Calculations on Ge2SeTe in Cm with r²SCAN+rVV10 yield a volume of 27 A^3/atom.
Calculations on Co6MoTi in Fm-3m with vdW-DF2 yield a volume of 12 A^3/atom.
Calculations on SnCdCu2S4 in C2 with rev-vdW-DF2 yield a volume of 18 A^3/atom.
With SOGGA11, we obtain for Ir2Ta3 in P4/mmm a volume of 17 A^3/atom.
Calculations on CaC2-type BaO2 with PET-OMat-S (machine-learned potential) yield a volume of 17 A^3/atom. When BaO2 (I4/mmm) is measured, the volume is 16.52 Å³/atom (diffraction).
Calculations on Sc2H2FBr3 in P3m1 with BEEF-vdW yield a volume of 18 A^3/atom.
With PBEsol, we obtain for Cr2VMo2N5 in R3m (remark: doubtful) a volume of 9 A^3/atom.
With r2SCAN, we obtain for AlPd2Ta in P63/mmc a volume of 16 A^3/atom.